Calculations on LiInO2 (space group I41/amd) (+3% biaxial strain in the (001) plane) with MACE-MPA-0+D3(BJ) (machine-learned potential) yield an average volume per atom of 11.2 A^3/atom.

With MACE-MPA-0 (machine-learned potential), we obtain for Li2CoMn3O8 (lithium cobalt manganese oxide) (space group R-3m) ([11-20] axis strained uniaxially by +2%) an average volume per atom of 10.2 A^3/atom.

With PET-OMat-S (machine-learned potential), we obtain for B5N2As3 (space group Imm2) (at 8 GPa) an average volume per atom of 10.0 A^3/atom.

With PBE, we obtain for intermetallic AuAgZn6 (space group R-3m) (at a pressure of 2.5 GPa) an average volume per atom of 15.2 A^3/atom.

Calculations on Ti2CN (space group P4/mmm) (at 4 GPa) with GFN1-xTB (tight binding) yield an average volume per atom of 9.4 A^3/atom.

With r2SCAN, we obtain for V3Nb2C5 (vanadium niobium carbide) (space group I4/mmm) an average volume per atom of 10.1 A^3/atom.

Calculations on lithium scandium tetrafluoride (space group R-3m) with BLYP yield an average volume per atom of 11.7 A^3/atom.

With PBEsol, we obtain for titanium orthosilicate (space group Cmmm) ([001] axis strained uniaxially by +1.5%) an average volume per atom of 9.2 A^3/atom.

Calculations on PbTiO4 (lead titanium oxide) (space group Cmmm) (under biaxial strain of +2.4% in the (001) plane) with LDA yield an average volume per atom of 12.3 A^3/atom.

Calculations on 2H-WSe2 (space group P63/mmc) (at 6 GPa) with PBE+D3(BJ) yield an average volume per atom of 18.3 A^3/atom. When WSe2 (P63/mmc) at ambient pressure is measured, the volume is 20.15 Å³/atom (diffraction).

With PET-OMat-S (machine-learned potential), we obtain for intermetallic PdPb2 (space group I4/mcm) ([001] axis strained uniaxially by +1.5%) an average volume per atom of 24.6 A^3/atom. Experiment gives unstrained PdPb2 (I4/mcm) a volume of 22.95 Å³/atom (diffraction).

Calculations on TiSnS3Se (space group P3m1) (+2.4% biaxial strain in the (0001) plane) with MACE-MPA-0+D3(BJ) (machine-learned potential) yield an average volume per atom of 22.4 A^3/atom.

Calculations on benitoite-type BaTiSi3O9 with MACE-MPA-0 (machine-learned potential) yield an average volume per atom of 13.9 A^3/atom. Measurements on it find a volume of 13.31 Å³/atom (diffraction).

With PBEsol, we obtain for intermetallic AuAg2Cu2In7 (space group P2) an average volume per atom of 19.9 A^3/atom.

Calculations on intermetallic CoAg (space group P3m1) with SevenNet-l3i5 (machine-learned potential) yield an average volume per atom of 14.4 A^3/atom.

Calculations on K5RbS6 (space group Amm2) with PET-MAD-S 1.6 (machine-learned potential) yield an average volume per atom of 31.1 A^3/atom.

Calculations on Ni4SnSi3 (space group R3) with RPBE yield an average volume per atom of 13.3 A^3/atom.

Calculations on intermetallic WNi (space group P4/mmm) (under biaxial strain of +1.6% in the (001) plane) with rSCAN yield an average volume per atom of 13.1 A^3/atom.

With PET-OMat-S (machine-learned potential), we obtain for Ba2TiMnO6 (barium titanium manganese oxide) (space group P4/mmm) (remark: not the ground state) an average volume per atom of 13.0 A^3/atom.

With PBEsol, we obtain for Mg2Cd4Se3Te3 (space group P3m1) ([11-20] axis strained uniaxially by -0.8%) an average volume per atom of 30.4 A^3/atom.

Calculations on GeSiC2 (space group P-6m2) with PET-OMAD-S+D3(BJ) (machine-learned potential) yield an average volume per atom of 14.1 A^3/atom.

Calculations on TiWRuCu (space group P4mm) with r2SCAN yield an average volume per atom of 14.3 A^3/atom.

With PBEsol, we obtain for In8P7As (space group R3) ([0001] axis strained uniaxially by -1.2%) an average volume per atom of 23.1 A^3/atom.

With PET-OMat-S (machine-learned potential), we obtain for ZrRuNiSi2 (zirconium ruthenium nickel silicide) (space group I-4m2) an average volume per atom of 14.7 A^3/atom.

With r2SCAN, we obtain for tetragonal SrC2 (space group I4/mmm) an average volume per atom of 19.1 A^3/atom. Experiment gives it a volume of 19.09 Å³/atom (diffraction).

Calculations on AlB5N6 (space group P3m1) ([1-100] axis strained uniaxially by -2%) with PET-OMat-S+D3(BJ) (machine-learned potential) yield an average volume per atom of 6.5 A^3/atom.

With WC, we obtain for BaHg2As2 (barium mercury arsenide) (space group I4/mmm) ([110] axis strained uniaxially by +2.4%) an average volume per atom of 25.2 A^3/atom.

With PET-MAD-S 1.6 (machine-learned potential), we obtain for W2MoO9 (tungsten molybdenum oxide) (space group Cmmm) ([010] axis strained uniaxially by +1%) an average volume per atom of 15.0 A^3/atom.

Calculations on Ta3WC4 (space group P2/m) with LDA yield an average volume per atom of 10.5 A^3/atom.

Calculations on Ge3Si3N8 (space group P-6) with PBEsol yield an average volume per atom of 11.4 A^3/atom.

With PET-OMAD-S (machine-learned potential), we obtain for Co4HfZrSi4 (cobalt hafnium zirconium silicide) (space group C2/m) (under biaxial strain of +0.75% in the (100) plane) an average volume per atom of 13.2 A^3/atom.

With PET-OMAD-S (machine-learned potential), we obtain for RbLaAsCl (space group R3m) an average volume per atom of 32.5 A^3/atom.